At the DFT (PBEsol) level, the (100) surface of T′-La2CuO4 [I4/mmm] (4.0 Å film) shows a vacuum work function of 4.49 eV.
According to DFT-LDA, the neutral point defect Bi_Sc in a sheet of ScGeBiTe4 (28-atom supercell) has a theoretical largest energy gap near the Fermi level of 1.003 eV and a theoretical HOMO-LUMO energy gap ΔE_HL of 1.003 eV.
According to SevenNet-0 (machine-learned potential), the (110) surface of TaW2Mo2 [I4/mmm] (9.0 Å film) has a surface energy of 2.72 J/m².
According to DFT (PBEsol), the point defect Ge_Si (site 4 of 4) in orthorhombic TiNbSi4 [Amm2] (doped with 25% germanium) has a DOS within ~0.4 eV of E_F of 0.424 states/eV per atom.
According to PET-OMat-S (machine-learned potential), the point defect P_C in rhombohedral TiTaC2 [R-3m] (site fraction 1/14) has a ΔE_sub of 1.44 eV.
At the PW91 level, a hexagonal ScHf3(0001) slab [P63/mmc] (d_slab = 10.1 Å) (remark: doubtful: it includes the strain energy of another functional's geometry) shows a surface energy of 1.60 J/m².
At the DFT (PBE) level, a cubic ScCoTe(110) slab [F-43m] (d_slab = 4.3 Å) shows a mean NN distance of 2.366 Å, a height difference between the highest and lowest nuclei in the film of 2.466 Å and a shortest interatomic contact of 2.255 Å.
At the HSE06@PBE level, a ZnSe(110) slab (d_slab = 15.9 Å) shows a theoretical energy gap of 2.64 eV. Experiment gives bulk ZnSe (F-43m) a band gap of 2.6 eV (0 K).
At the PET-MAD-S 1.6 (machine-learned potential) level, rock-salt SnS shows a maximum phonon frequency at Γ (simulation cell) of 96.19 1/cm.
At the DFT (PBE) level, monoclinic ordered Si0.125Ge0.875 [Cm] shows a unit-cell edge length a of 15.03 Å, a unit-cell parameter b of 4.034 Å and a length of lattice vector c of 6.986 Å.
At the DFT (PBE) level, tetragonal PtCuAl4 [P4/mmm] shows an average volume per atom of 16.9 Å^3/atom.
According to r2SCAN meta-GGA, the neutral point defect V_Al (4-fold site) in sillimanite (Al2SiO5) (32-atom supercell) has a theoretical largest energy gap near the Fermi level of 4.451 eV and a theoretical HOMO-LUMO energy gap ΔE_HL of 1.065 eV. Measurements on undoped Al2SiO5 (Pnma) find a band gap of 9.1 eV (single crystal, XPS valence edge plus core-level electron energy loss onset).
According to DFT (PBEsol), the point defect Mo_Bi in rhombohedral Li2NbBiO6 [R3] (site fraction 1/4) (remark: doubtful) has a ΔE_sub of -5.16 eV.
At the DFT (PBE) level, an isolated sheet of monoclinic Hf2ZrSe3Te3 [Cm] (1 monolayer) shows a vacuum work function of 4.92 eV.
At the DFT (PBE) level, a sheet of Ge4TeS3Se4 shows a DOS within ~0.4 eV of E_F of 0.294 states/eV per atom.
According to MACE-MPA-0 (machine-learned potential), triclinic In10Al2AsPSb10 [P1] has an isotropic shear modulus μ (Hill approximation) of 18.62 GPa, a modulus of elasticity (Hill average) of 48.95 GPa, a maximum phonon frequency at Γ (simulation cell) of 288.4 1/cm, an E_mix (ref. In5AlPSb5 and In5AlAsSb5, both Cm) of -0.456 meV per atom, a ν_H of 0.315 and a H_V (empirical estimate) of 2.812 GPa.